beryllium sulfate [I-4] by DFT-HSE06 -> calculated energy band gap 9.14 eV
Fe<sub>3</sub>O<sub>2</sub>(O<sub>2</sub>)<sub>3</sub> [R-3m] by DFT-HSE06 -> calculated energy band gap 0.07 eV
Ga<sub>2</sub>SiTe [P-4m2] by DFT-HSE06 -> calculated energy band gap 0.86 eV
ScAl<sub>3</sub>N<sub>4</sub> [Amm2] by evGW0 -> calculated energy band gap 4.74 eV
Hg<sub>2</sub>PI [Pnma] by HSE06+D3 -> calculated energy band gap 2.19 eV
C<sub>6</sub>H<sub>10</sub>S [C2/c] by evGW0 -> calculated energy band gap 6.95 eV
Cs<sub>2</sub>Al<sub>2</sub>O(PO<sub>4</sub>)<sub>2</sub> [P-1] by DFT-HSE06 -> calculated energy band gap 6.80 eV
Sr2CdAs2 [Cmc21] by DFT-HSE06 -> calculated energy band gap 1.19 eV
CsS3Br2 [P-1] by DFT-HSE06 -> calculated energy band gap 2.86 eV
tristrontium aluminate [C2/m] by DFT-HSE06 -> calculated energy band gap 4.54 eV; vs measured: Sr3Al2O6 (Pa-3): band gap = 6.3 eV
Y2Ir [Pnma] by DFT-r2SCAN -> calculated energy band gap 0.00 eV
monoclinic SrBiO<sub>3</sub> by GW (G0W0@r2SCAN) -> calculated energy band gap 1.30 eV
GaSe2 [P21/c] by r2SCAN+rVV10 -> calculated energy band gap 1.04 eV
ThCr2Si2-type KNi<sub>2</sub>Se<sub>2</sub> by DFT-r2SCAN -> calculated energy band gap 0.00 eV; vs measured: band gap = 0 eV (a metal, no gap)
TlSeS [C2] by G0W0 with spin-orbit coupling -> calculated energy band gap 1.49 eV
Ba<sub>2</sub>AlH<sub>7</sub> [C2/c] by DFT-HSE06 -> calculated energy band gap 4.00 eV
LiMgAlH<sub>6</sub> [P6<sub>3</sub>] by DFT-HSE06 -> calculated energy band gap 4.27 eV
ZrSn2Se4 [Pbam] by DFT-HSE06 -> calculated energy band gap 1.01 eV
Sr<sub>3</sub>P<sub>4</sub> [Fdd2] by DFT-HSE06 -> calculated energy band gap 1.49 eV
α-strontium phosphate [R-3m] by DFT-HSE06 -> calculated energy band gap 7.44 eV
TlMnF<sub>4</sub> [C2/c] by r2SCAN+U -> calculated energy band gap 1.98 eV
orthorhombic silicon diselenide [Ibam] by DFT-HSE06 -> calculated energy band gap 2.63 eV; vs measured: SiSe2 (phase not stated): band gap = 2.4 eV
Ca3PN [Pm-3m] by DFT-HSE06 -> calculated energy band gap 1.63 eV
L10 CoPt by DFT-r2SCAN -> calculated energy band gap 0.00 eV; vs measured: CoPt (phase not stated): band gap = 0 eV (metallic, no gap)
NaSrP [F-43m] by DFT-r2SCAN -> calculated energy band gap 2.06 eV
Y<sub>12</sub>Ni<sub>6</sub>Pb [Im-3] by DFT-PBEsol -> calculated energy band gap 0.00 eV
Al2SnGeS6 [Fdd2] by G0W0 with spin-orbit coupling -> calculated energy band gap 2.74 eV
NbRh4In3 [I4/mmm] by DFT-r2SCAN -> calculated energy band gap 0.00 eV
TlYTe<sub>4</sub> [P4/nbm] by DFT-HSE06 -> calculated energy band gap 0.52 eV
yttrium disulfide [P2<sub>1</sub>/c] by DFT-HSE06 -> calculated energy band gap 1.12 eV
Sr<sub>3</sub>GeBr<sub>2</sub> [Immm] by DFT-HSE06 -> calculated energy band gap 0.46 eV
LaGaTe<sub>2</sub> [R-3m] by DFT-HSE06 -> calculated energy band gap 0.71 eV